TbTl3 [Pm-3m] by GGA-PBEsol (remark: not the ground state) => cell length a 4.683 Å, ρ 12.48 g cm⁻³, average nearest-neighbour interatomic distance 3.312 Å, shortest interatomic distance 3.312 Å; vs experimental value: a = 4.679 Å (ordered Cu3Au type)
As₂Ga₃In₂P₃ [Cm, No. 8], Cd-for-Ga substitution (Cd_{Ga}) (site 2 of 3), on 1 of 9 sublattice sites by r²SCAN => cell length a 7.025 Å, b-axis lattice constant 4.059 Å, c 16.77 Å, average bond length at the dopant site (4 nearest neighbors) 2.571 Å, atomic volume change ΔΩ/Ω0 1.072 %
Hf₃Se₅Te₃Zr [Cm, No. 8], P-for-Se substitution (P_{Se}) (site 5 of 5), with 20% phosphorus by rVV10 => cell length a 26.30 Å, b-axis lattice constant 3.827 Å, c 6.696 Å, average bond length at the dopant site (3 nearest neighbors) 2.557 Å, atomic volume change ΔΩ/Ω0 -3.132 %
Heusler Co₂FeGa, Ta-for-Ga substitution (Ta_{Ga}), on 1 of 8 sublattice sites by GGA-PBEsol => cell length a 5.669 Å, average bond length at the dopant site (8 nearest neighbors) 2.474 Å, atomic volume change ΔΩ/Ω0 1.720 %
SSe₃TaW [P6̄m2, No. 187] by r2SCAN+rVV10 => cell length a 3.345 Å, c 25.73 Å
Sr3RuFe2O9 [P-3m1], Co substituting for Fe, 1 in 6 by r²SCAN => cell length a 5.477 Å, c 6.721 Å, average bond length at the dopant site (6 nearest neighbors) 1.914 Å, atomic volume change ΔΩ/Ω0 -0.924 %
β′-MoO3 [P21/c], Sn substituting for Mo (site 1 of 2), 1 in 8 by GGA-PBEsol => cell length a 7.671 Å, b-axis lattice constant 7.663 Å, c 10.88 Å, average bond length at the dopant site (6 nearest neighbors) 2.034 Å, atomic volume change ΔΩ/Ω0 4.062 %
As₃Ca₂Rh₄Ti [P4̄m2, No. 115] by r²SCAN => cell length a 4.048 Å, c 10.79 Å
AlSnTi₂ [P4/mmm, No. 123], Mo-for-Ti substitution (Mo_{Ti}), on 1 of 16 sublattice sites by r²SCAN => cell length a 4.073 Å, c 4.184 Å, average bond length at the dopant site (12 nearest neighbors) 2.891 Å, atomic volume change ΔΩ/Ω0 -0.434 %
Bi₃GaO₆ [P2₁/c, No. 14], S-for-O substitution (S_{O}) (site 2 of 3), on 1 of 24 sublattice sites by GGA-PBEsol => cell length a 5.531 Å, b-axis lattice constant 6.357 Å, c 9.821 Å, average nearest-neighbor distance at the doped site 2.397 Å, atomic volume change ΔΩ/Ω0 4.329 %
Sc3SiTe2 [C2/m], Ge substituting for Si, 1 in 6 by r²SCAN => cell length a 7.030 Å, b-axis lattice constant 12.17 Å, c 7.122 Å, average bond length at the dopant site (6 nearest neighbors) 2.727 Å, atomic volume change ΔΩ/Ω0 0.138 %
Cr₅S₈ [C2/m, No. 12], Se-for-S substitution (Se_{S}) (site 2 of 3), on 1 of 16 sublattice sites by r²SCAN (remark: not the ground state) => cell length a 11.19 Å, b-axis lattice constant 6.887 Å, c 8.109 Å, average bond length at the dopant site (3 nearest neighbors) 2.448 Å, atomic volume change ΔΩ/Ω0 0.669 %
BPt₂ [P6₃/mmc, No. 194], Sc-for-Pt substitution (Sc_{Pt}), on 1 of 16 sublattice sites by r²SCAN => cell length a 2.972 Å, c 10.27 Å, average bond length at the dopant site (3 nearest neighbors) 2.608 Å, atomic volume change ΔΩ/Ω0 2.102 %
Mo4S4Se3Te [P1], I substituting for S (site 1 of 4), 1 in 8 by r2SCAN+D3(BJ) => cell length a 3.291 Å, b-axis lattice constant 5.693 Å, c 13.67 Å, average bond length at the dopant site (3 nearest neighbors) 2.780 Å, atomic volume change ΔΩ/Ω0 3.632 %
CuMgNiY [F4̄3m, No. 216], Cd-for-Mg substitution (Cd_{Mg}), on 1 of 8 sublattice sites by r²SCAN => cell length a 6.529 Å, average bond length at the dopant site (8 nearest neighbors) 2.857 Å, atomic volume change ΔΩ/Ω0 0.026 %
La₈PSn₅ [I4̄, No. 82] by r²SCAN => cell length a 9.693 Å, c 9.764 Å
V8Ga2C3N3 [P-3m1], Ta substituting for V (next to 3 N), 4.17% Ta by r²SCAN => cell length a 2.929 Å, c 22.30 Å, average bond length at the dopant site (3 nearest neighbors) 2.067 Å, atomic volume change ΔΩ/Ω0 0.914 %
IrLa₂Pd [P4/mmm, No. 123] by r²SCAN => cell length a 3.618 Å, c 7.299 Å, ρ 10.02 g cm⁻³, average nearest-neighbour interatomic distance 3.115 Å, shortest interatomic distance 3.087 Å
Ir₃Nb [Pm3̄m, No. 221], Sn-for-Ir substitution (Sn_{Ir}), on 1 of 24 sublattice sites by r²SCAN => cell length a 3.916 Å, average bond length at the dopant site (12 nearest neighbors) 2.830 Å, atomic volume change ΔΩ/Ω0 1.295 %
zinc-blende CdSe [F-43m], Sr substituting for Cd, 1 in 16 by HSE => cell length a 6.191 Å, average bond length at the dopant site (4 nearest neighbors) 2.944 Å, atomic volume change ΔΩ/Ω0 2.310 %
Ba2In2O5 [Ima2] by HSE => cell length a 16.62 Å, b-axis lattice constant 6.151 Å, c 5.983 Å; vs experimental value: a = 16.754, b = 6.105, c = 5.973 Å (diffraction, on the paper's own axes)
Ga₈In₂P₅Sb₅ [Cm, No. 8], Sn-for-In substitution (Sn_{In}) (next to 2 P and 2 Sb), on 1 of 4 sublattice sites by r²SCAN => cell length a 34.16 Å, b-axis lattice constant 4.183 Å, c 7.206 Å, average bond length at the dopant site (4 nearest neighbors) 2.722 Å, atomic volume change ΔΩ/Ω0 0.574 %
PdTa₂ [P4/nmm, No. 129] by r²SCAN => cell length a 3.287 Å, c 9.390 Å, ρ 15.33 g cm⁻³, average nearest-neighbour interatomic distance 2.750 Å, shortest interatomic distance 2.713 Å
inverse Heusler AlCoFe₂ by GGA-PBEsol => cell length a 5.627 Å
LaCu3O4 [Pm-3n] by r²SCAN => cell length a 5.742 Å
CaO₄Ti₂ [Cmcm, No. 63], Re-for-Ti substitution (Re_{Ti}), on 1 of 12 sublattice sites by r²SCAN => cell length a 3.084 Å, b-axis lattice constant 9.685 Å, c 10.05 Å, average bond length at the dopant site (6 nearest neighbors) 2.115 Å, atomic volume change ΔΩ/Ω0 0.344 %
ordered Zr₀.₈Ti₀.₂N [I4/m, No. 87] by r²SCAN => cell length a 7.154 Å, c 4.537 Å
La₂Mn₃P₄Rh [P4̄m2, No. 115] by r²SCAN => cell length a 3.931 Å, c 10.71 Å
Al₅W [P6₃22, No. 182], Ge-for-Al substitution (Ge_{Al}) (site 1 of 3), on 1 of 40 sublattice sites by r²SCAN => cell length a 4.873 Å, c 8.829 Å, average bond length at the dopant site (12 nearest neighbors) 2.792 Å, atomic volume change ΔΩ/Ω0 0.141 %
HfNi₆Sn [P4/mmm, No. 123], Ga-for-Sn substitution (Ga_{Sn}), on 1 of 4 sublattice sites by r²SCAN => cell length a 3.684 Å, c 7.296 Å, average bond length at the dopant site (12 nearest neighbors) 2.547 Å, atomic volume change ΔΩ/Ω0 -1.445 %
As₂Sn₂Te₅ [P3̄m1, No. 164], I-for-Te substitution (I_{Te}) (next to 3 As), on 1 of 20 sublattice sites by r2SCAN+rVV10 => cell length a 4.248 Å, c 17.26 Å, average bond length at the dopant site (3 nearest neighbors) 3.143 Å, atomic volume change ΔΩ/Ω0 0.957 %
AlAsGa₃N₃ [Pm, No. 6], Hg-for-Ga substitution (Hg_{Ga}) (site 4 of 6), on 1 of 12 sublattice sites by r²SCAN => cell length a 8.187 Å, b-axis lattice constant 3.306 Å, c 8.134 Å, average bond length at the dopant site (4 nearest neighbors) 2.360 Å, atomic volume change ΔΩ/Ω0 1.792 %